| Compound | Space group | System | Theory | Remark | Calculated band gap [eV] | lab value |
|---|---|---|---|---|---|---|
| rhombohedral TiV2RuO6 | R3, rhombohedral | - | HSE06 hybrid DFT | - | 1.74 | - |
| brannerite-type CdV2O6 | C2/m | - | HSE06 hybrid DFT | - | 3.49 | - |
| tetragonal LaBiAl2O6 | P42/mcm, tetragonal | biaxially strained by -3% in the (001) plane | HSE06@PBE | - | 3.99 | - |
| rhombohedral Cd2AsBr | R3m, rhombohedral | with the lattice vectors of Cd2AsI | DFT-LDA | - | 0.00 | - |
| rhombohedral Al4C3 | R-3m | - | HSE06 hybrid DFT | - | 2.19 | band gap 2.0 eV (approximate value) |
| rhombohedral BiSb3Pb4O14 | R-3m, rhombohedral | with the lattice vectors of BiSb3Sn4O14 | HSE06@PBE | - | 2.22 | - |
| lonsdaleite Si | - | biaxially strained by -0.5% in the (10-10) plane | LAK | - | 0.94 | unstrained Si (4-layer polytype, P63/mmc): band gap 1.2 eV (optical transmission) |
| Sr2TiMoO6 | P4/mmm | - | DFT (PBEsol) | - | 0.00 | - |
| Tl3AsS3 | R3m | - | GW (G₀W₀@PBE) | - | 1.30 | - |
| tetragonal Fe4Pd | I4/mmm, tetragonal | with the lattice vectors of Fe4Ni | DFT (PBEsol) | - | 0.00 | - |
| tetragonal BaSr2Sn3O9 | P4/mmm, tetragonal | biaxially strained by -3% in the (001) plane | DFT (PBEsol) | - | 1.63 | - |
| rhombohedral Ni3Au3Sn2 | R-3m, rhombohedral | - | DFT (PBE) | - | 0.00 | - |
| monoclinic In4GaAlN6 | Cm, monoclinic | -3.6% [100] uniaxial strain | r2SCAN+D3(BJ) | - | 0.90 | - |
| HfTi3O8 | Cm | - | GFN1-xTB (tight binding) | - | 1.90 | - |
| trigonal ordered CuIn0.5Ga0.5O2 | P-3m1, trigonal | biaxially strained by -1.2% in the (0001) plane | HSE06 hybrid DFT | - | 1.71 | - |
| tetragonal Pb2SnSe2Te | I4mm, tetragonal | -2.25% [100] uniaxial strain | DFT (PBEsol) | - | 0.00 | - |
| monoclinic InTaCl8 | P2, monoclinic | biaxially strained by +0.75% in the (010) plane | HSE06@PBE | - | 4.15 | - |
| monoclinic ordered InSe0.5S0.5 | Cm, monoclinic | - | HSE06@PBE | - | 1.16 | - |
| trigonal ordered GaP0.5As0.5 | P3m1, trigonal | - | HSEsol | - | 1.53 | GaP0.5As0.5 (alloy, F-43m): band gap 2.0 eV (300 K) |
| AgH4GaO4 | P2/m | at 3 GPa | r2SCAN+D3(BJ) | - | 1.45 | - |
| CCTO (CaCu3Ti4O12) | - | (001) biaxial strain, ε_∥ = +1.5%, ε_⊥ = 0 | DFT (PBE) | doubtful | 0.00 | unstrained CaCu3Ti4O12 (Im-3): band gap 1.27 eV (indirect) |
| zinc blende GaSb | F-43m, cubic | biaxially strained by +2% in the (001) plane | r2SCAN meta-GGA | - | 0.17 | unstrained GaSb (F-43m): band gap 0.73 eV (298 K) |
| cubic PbSrTi2O6 | Fm-3m, cubic | +1% [001] uniaxial strain | DFT (PBE) | - | 1.81 | Pb0.5Sr0.5TiO3 (alloy): optical gap 3.55 eV (film) |
| ZrSnS2Se2 | - | sheet, -3% biaxial strain in its plane | SCAN | - | 0.00 | - |
| trigonal PbHgTe2 | P3m1, trigonal | - | r2SCAN+rVV10 | - | 0.59 | - |
| tetragonal ordered Sc0.5In0.5N | P4/mmm, tetragonal | - | WC | - | 0.68 | - |
| rhombohedral KNbO3 | R3m, rhombohedral | - | HSE06@PBE | - | 4.14 | - |
| hexagonal AlBP2 | P-6m2, hexagonal | - | GW (G₀W₀@PBEsol) | - | 1.45 | - |
| PbS | Cmcm | - | r2SCAN meta-GGA | - | 1.35 | PbS (NaCl type, Fm-3m): band gap 0.42 eV |
| monoclinic ordered Sn0.5Ge0.5Se0.5Te0.5 | Pm, monoclinic | - | rev-vdW-DF2 | - | 0.26 | - |
| rhombohedral ordered LiCl0.5I0.5 | R-3m, rhombohedral | biaxially strained by -1.2% in the (10-10) plane | HSE06@PBE | - | 4.23 | - |
| AlInO3 | R3c | - | HSE03 | - | 3.82 | - |